Simulation summary

ordered Sn0.25Ge0.75 (P3m1, #156); PBEsol; lattice parameter a 4.160 Å; lattice parameter c 20.63 Å
Y3BePS4 (P-43m, #215), C_P, 1 in 4; PBE; lattice parameter a 5.845 Å; avg. dopant–NN distance (10 neighbors) 2.904 Å; ΔV_atom/V_atom -1.409 %
SnPb3Mg2S6 (P3m1, #156); PBE; lattice parameter a 4.027 Å; lattice parameter c 20.14 Å
ST12 germanium; PBE; lattice parameter a 6.019 Å; lattice parameter c 7.104 Å; vs experiment: a = 5.93, c = 6.98 Å (diffraction)